Relaxed structures from a DFT study of Pt on Si's site in SiO2 (P3221)

They can include metastable forms and reference structures, such as a clean host or a free molecule. Learned potentials proposed many of the starting structures, and made any amorphous part.

A periodic cell (O48PtSi23, charge -3, atomic moments summing to 0.9 μB), relaxed in r2SCAN with forces of up to 0.36 eV/Å left:
72
Lattice="-4.9196 -8.521 0 -9.8392 0 0 0 0 -10.8317" pbc="T T T"
Si -8.512 -6.276 -10.806
Si -13.406 -6.232 -10.809
Si -6.127 -2.069 -10.728
O -9.521 -2.071 -10.335
O -11.942 -6.123 -10.17
O -4.639 -1.787 -10.166
O -7.104 -5.861 -10.131
O -2.198 -2.642 -9.807
O -4.654 -6.46 -9.667
O -9.497 -6.743 -9.639
O -7.1 -2.595 -9.568
Si -3.582 -2.284 -9.051
Si -10.988 -6.715 -8.955
Si -8.605 -2.324 -8.991
Si -6.067 -6.31 -8.946
O -11.333 -8.145 -8.425
O -6.536 -7.757 -8.413
O -9.085 -3.774 -8.403
O -4.126 -3.584 -8.287
O -8.821 -1.155 -7.969
O -3.361 -1.106 -7.982
O -10.945 -5.519 -7.834
O -6.093 -5.19 -7.788
Si -7.405 -8.483 -7.275
Si -10.013 -4.366 -7.229
Si -5.134 -4.068 -7.085
O -13.812 -6.914 -6.906
O -8.358 -7.384 -6.592
O -10.937 -3.197 -6.587
Pt -7.559 -0.238 -6.649
O -6.047 -2.885 -6.547
O -1.587 -0.643 -6.123
O -9.069 -4.936 -6.042
O -4.259 -4.599 -5.832
Si -3.715 -6.134 -5.573
Si -10.973 -2.042 -5.461
Si -6.171 -1.585 -5.451
Si -8.489 -6.298 -5.403
O -11.217 -8.358 -5.07
O -12.061 -6.013 -4.928
O -4.579 -1.681 -4.92
O -7.037 -5.992 -4.763
O -9.543 -1.834 -4.765
O -4.572 -6.723 -4.265
O -2.175 -2.469 -4.3
O -9.426 -6.853 -4.238
O -7.01 -2.328 -4.191
Si -11.062 -6.884 -3.952
Si -3.664 -2.196 -3.73
Si -6.011 -6.502 -3.622
Si -8.497 -2.257 -3.604
O -6.549 -7.883 -2.973
O -8.968 -3.677 -2.997
O -4.216 -3.526 -3.004
O -10.9 -5.518 -2.814
O -11.531 -7.863 -2.719
O -3.56 -1.08 -2.547
O -5.954 -5.408 -2.425
O -8.569 -1.136 -2.428
Si -10.026 -4.463 -2.032
Si -5.018 -4.244 -1.814
Si -2.543 -0.058 -1.838
Si -7.615 -0.038 -1.715
O -10.982 -3.353 -1.306
O -13.507 -7.467 -1.022
O -8.301 -7.497 -1.013
O -5.986 -3.209 -1.047
O -9.104 -5.055 -0.827
O -3.945 -4.867 -0.773
O -1.592 -0.837 -0.798
O -6.715 -0.742 -0.575
Si -10.977 -2.24 -0.14
